half-Heusler LuNiBi (F-43m): theory against experiment

Lattice constant a: calculated: PBE 6.42 Å; PBEsol 6.31 Å; r²SCAN 6.361 Å | experiment: 6.335 Å (polycrystal, powder X-ray diffraction)